First-principles data

Au3Cu (I4/mmm), +2.4% biaxial strain in the (100) plane; r2SCAN+D4; cell volume per atom 16.0 Å³ per atom [measured: unstrained Au3Cu (Pm-3m): volume = 17.07 Å³/atom (diffraction)]